Calculations on the (10-11) surface of Pd2BiTe in P-6m2 with r²SCAN+rVV10 yield a surface energy of 0.87 J/m². With a search for surface states (r²SCAN), we obtain for Bi<sub>3</sub>O<sub>4</sub>Cl in C2/c a computed reach of empty surface states into the gap of 0.00 eV, a computed reach of filled surface states into the gap of 0.05 eV and a computed part of the gap that surface states fill of 0.05 eV. Calculations on NaGeN in P6<sub>3</sub>mc with r²SCAN yield a formation energy of -0.24 eV per atom. With HSE06, we obtain for antiperovskite Na<sub>3</sub>OBr a computed band gap of 3.40 eV. Calculations on Y<sub>2</sub>IrSi in Amm2 with r²SCAN yield a formation energy of -0.93 eV per atom. With r²SCAN, we obtain for MnAl7Ti8N16 in P-1 a shear modulus of 190 GPa and a Young's modulus of 461 GPa. Calculations on K<sub>2</sub>SnSe<sub>3</sub> in P-1 with HSE06 yield a computed least direct gap of 2.60 eV and a computed band gap with spin-orbit coupling of 2.54 eV. Calculations on Dy<sub>2</sub>Ir<sub>2</sub>Be in C2/c with r²SCAN (remark: 4f moments left out) yield a net magnetic moment of 0.00 μB per atom. With r²SCAN, we obtain for LiInSi2O6 in C2/c a density of 4.03 g/cm³, an energy above competing phases of 0 meV/atom and a cohesive energy of 5.67 eV/atom. With HSE06, we obtain for Ca<sub>2</sub>BiCrO<sub>6</sub> in P2<sub>1</sub>/c a computed least direct gap of 2.42 eV and a computed band gap with spin-orbit coupling of 2.34 eV. Calculations on Hf<sub>5</sub>Ge<sub>3</sub>O in P6<sub>3</sub>/mcm (no spin) with r²SCAN yield a density of 12.51 g/cm³, a cohesive energy of 6.38 eV/atom and a states at Fermi level of 0.378 per eV per atom. Calculations on Ca16FeSi7O32 in P1 with r²SCAN yield a volume of 12.3 Å³ per atom. Calculations on ZrFeIr in Imma with r²SCAN yield a density of 11.83 g/cm³, an energy above competing phases of 22 meV/atom, a cohesive energy of 6.45 eV/atom and a states at Fermi level of 0.54 per eV per atom. Calculations on the (001) TiTaN surface in P4/nmm (slab: large) with r²SCAN yield an adsorption energy of H by r2SCAN of 0.31 eV, an adsorption energy of OH by r2SCAN of -0.888 eV and an adsorption energy of H less that of OH by r2SCAN of 1.20 eV. Calculations on wurtzite-stannite Cu<sub>2</sub>CdSiS<sub>4</sub> with r²SCAN yield a volume of 19.1 Å³ per atom. In the lab, it shows a volume of 19.24 Å³/atom (diffraction). Calculations on Ba<sub>6</sub>GeO<sub>8</sub> in Fm-3m with HSE06 yield a computed band gap of 2.12 eV.